First-principles data

- CoNiSi4 (R-3m), Cu substituting for Ni, 1 in 4: DFT-PBEsol density of states within about 0.4 eV of the Fermi level 0.198 states/eV per atom
- Sr2H3NO6 (P-62m): DFT-PBE formation energy -1.6 eV/atom
- Sb₂S₃ (#166), sheet, 2-layer slab: PBE+D3(BJ) ionization potential 5.6 eV
- zinc-blende CdTe, (110) surface, 7.0 Å thin film: DFT-PBE surface energy 0.2 J/m2
- Zr3NbC4 (R-3m), neutral C vacancy (next to 3 Nb and 3 Zr), 32-atom cell: DFT-PBEsol mean outward shift of the defect site's first shell of neighbours 0.078 Å, largest shift of a host atom 0.103 Å
- fcc Pt, point defect Cu_Pt, 1/27 substitution: MACE-MPA-0 (machine-learned potential) substitution energy -0.5 eV
- Ta₂ScLuO₈ (#5), point defect V_Ta⁰ (site 1 of 2), 24-atom supercell, referenced to the pure elements: DFT-PBE formation energy 16.4 eV
- ordered Sn₀.₂₅Si₀.₂₅Ge₀.₅ (#156), (11-20) surface, slab thickness 8.2 Å, H-passivated: optB88-vdW ionization potential 4.9 eV
- rutile GeO₂, (100) surface, 11.1 Å thin film: DFT (LDA) (remark: doubtful: it includes the strain energy of another functional's geometry) surface energy 1.4 J/m2
- TaW₂ (#164): DFT-PBE formation energy -0.1 eV/atom
- Au6CdZrSe3S3 (R3): DFT-PBEsol (remark: doubtful: the gap is so narrow that the bands may be inverted) electron effective mass 0.25 m_e
- Si₄C₃Ge (#215), point defect P_Si, 1/32 substitution: PET-MAD-S 1.6 (machine-learned potential) substitution energy 0.9 eV
- ordered InSe₀.₅S₀.₅ (#31), (100) surface, 4.1 Å thin film: BLYP+D3 (remark: doubtful: it includes the strain energy of another functional's geometry) surface energy 0.5 J/m2
- Al₂InN₂P (#156), point defect Ge_N (next to 1 Al), 1/8 substitution: DFT (LDA) density of states within about 0.4 eV of the Fermi level 0.162 states/eV per atom
- MoVN₂ (#156): DFT-PBEsol density of states within about 0.4 eV of the Fermi level 0.394 states/eV per atom
- CaCu5-type LaCu5 (P6/mmm), neutral Cu vacancy (6-fold site), 36-atom cell, La-rich: PET-OMAD-S (machine-learned potential) formation energy 0.6 eV
- In₃AlP₂AsSb (#8): DFT-r2SCAN calculated band gap 0.3 eV
- NbScC₂ (#166): DFT-PBEsol formation energy -0.7 eV/atom
- Zn₄Mg₃O₇ (#8): DFT-PBEsol lattice constant a 13.97 Å, lattice constant b 3.238 Å, lattice constant c 7.907 Å, β of the conventional cell 111.9 °
- VSe₂, sheet, at an in-plane biaxial strain of +1.5%: DFT-HSE06 (remark: not the ground state; doubtful: this k-mesh is coarse for a metal) work function 4.7 eV
- Ba2BiTaO6 (C2/m), (010) surface, 12.1 Å film: AM05 (remark: doubtful: it includes the strain energy of another functional's geometry) surface energy 0.7 J/m2
- wurtzite MgTe: MACE-MPA-0 (machine-learned potential) volume 34 Å³/atom [observed: volume = 32.42 Å³/atom (diffraction)]
- Al₄P₂AsSb (#160), point defect Te_Sb, 1/4 substitution: DFT (LDA) calculated widest gap near the Fermi level 0.643 eV, calculated gap between filled and empty levels 0.000 eV
- LiSnSb (Cmc21), (100) surface, 6.4 Å film: DFT-PBE ionization potential 3.8 eV